formula, space group, system, functional, remark, result, observed
MgSr₃O, Pm3̄m, -, r2SCAN, -, lattice constant a 5.305 Å, -
Sn₂Pb₃S₂Se₃, R3m, "(112̄0) slab, t_film = 6.3 Å", r2SCAN+rVV10+SOC, doubtful: it includes the strain energy of another functional's geometry, surface energy 0.5 J/m2, -
NiWO₄ (nickel tungsten oxide), P2/c, "As substituting for O (next to 2 Ni and 1 W), 1 in every 16 substituted", HSE06, not the ground state, computed widest gap near the Fermi level 1.472 eV; computed gap between filled and empty levels 1.472 eV; net spin moment of the cell 7 μB; largest spin moment on one atom 1.763 μB, "NiWO4 (P2/c): optical gap = 3.0 eV (from a Tauc plot that assumes an indirect gap, at room temperature, by optical absorption, on a platelet of compacted powder)"
VNa₂KO₄, I4̄2m, "(1 0 0) slab, t_film = 5.7 Å", r2SCAN+rVV10, -, ionization energy 6.3 eV, -
WSrBa₂O₆, C2/m, "(0 1 0) slab, t_film = 6.0 Å", PET-OMAD-S (machine-learned potential), -, surface energy 0.8 J/m2, -
HfSnK₂Se₄, P2/m, -, r2SCAN, -, lattice constant a 7.374 Å; lattice constant b 4.079 Å; lattice constant c 7.822 Å, -
MgCN₂ (magnesium carbodiimide), R3̄m, "(101̄0) slab, t_film = 5.6 Å", r2SCAN, "doubtful: the cells may differ in a second way, such as a distortion that only some of them made, so their differences needn't come from the stated change", electron affinity 3.7 eV, -
Al₉CaSr₂, R3̄m, "Y substituting for Sr, 1 in every 8 substituted", PET-MAD-S 1.6 (machine-learned potential), -, substitution energy -0.7 eV, -
Al₁₀Cu₄Ru, I4/mmm, "neutral interstitial C atom, 30 atoms per supercell", HSE06, -, density of states within about 0.4 eV of the Fermi level 0.232 states/eV per atom, -
Nb₃Ca₂O₈, C2/m, "Ta substituting for Nb (site 2 of 2), 1 in every 6 substituted", r2SCAN+SOC, doubtful: it includes the strain energy of another functional's geometry, substitution energy -0.4 eV, -
B2 CdTm, -, "(1 1 0) slab, t_film = 5.2 Å", LDA, -, net moment 0.7 μB/atom, -
MnBiSe₃, P2₁/m, "(1 0 0) slab, t_film = 12.0 Å", r2SCAN, -, density of states within about 0.2 eV of the Fermi level 0.275 states/eV per atom; spin polarisation near the Fermi level 95.28 %; largest spin moment on one atom 3.930 μB, -
Ni₆VSi, P4/mmm, "Pt substituting for Ni (next to 8 Ni and 4 Si), 16.7% Pt doping", r2SCAN, -, lattice constant a 3.566 Å; lattice constant c 7.163 Å; mean distance from the doped site to its 12 nearest neighbours 2.571 Å; change in volume per atom 7.048 %, -
AlZnAg₂Sc₄, R3̄m, "neutral Ag vacancy defect, 32 atoms per supercell", HSE06, -, density of states within about 0.4 eV of the Fermi level 0.553 states/eV per atom, -
Ca2AlBiO6, P21/c, -, HSE06, -, computed gap between filled and empty levels 3.225 eV, -
defect pyrochlore potassium metaniobate, -, "Rb substituting for K, 1 in every 8 substituted", HSE06, -, lattice constant a 10.57 Å; mean distance from the doped site to its 6 nearest neighbours 2.754 Å; change in volume per atom 0.400 %, -
ordered Bi₃Te₁.₅S₂.₅, Cm, -, N12, -, computed band gap 0.0 eV, -
SrAuAs, P63/mmc, "neutral Cu interstitial, 24-atom cell, from the pure elements", MS-PBEl, doubtful: it includes the strain energy of another functional's geometry, defect formation energy 2.3 eV, -
PtCaO₃, P6₃22, -, LAK, -, volume 14 Å³/atom, PtCaO3 (Cmcm): volume = 11.40 Å³/atom (diffraction)
RbC, Pnma, "(0 1 0) slab, t_film = 7.0 Å", PBEsol, -, surface energy 0.3 J/m2, -
θ-aluminum(III) oxide, -, "(0 0 1) slab, t_film = 10.9 Å", HSE06@PBE, -, computed smallest direct gap 4.700 eV, "bulk Al2O3 (α, R-3c): band gap = 8.7 eV (single crystal)"
indium monoantimonide-I, -, -, r2SCAN, -, lattice constant a 6.557 Å, a = 6.479 Å (298 K)
CoIrZr₂, R3̄m, "neutral Zr vacancy defect, 32 atoms per supercell", PBEsol, -, density of states within about 0.4 eV of the Fermi level 0.770 states/eV per atom; spin polarisation near the Fermi level -0.17 %; net spin moment of the cell 0.317 μB; largest spin moment on one atom 1.034 μB, -
Al6As5Sb, Pmm2, "Ge substituting for Al (site 1 of 4), 1 in 12", r2SCAN, -, lattice constant a 4.106 Å; lattice constant b 12.23 Å; lattice constant c 5.740 Å; mean distance from the doped site to its 4 nearest neighbours 2.565 Å; change in volume per atom 0.536 %, -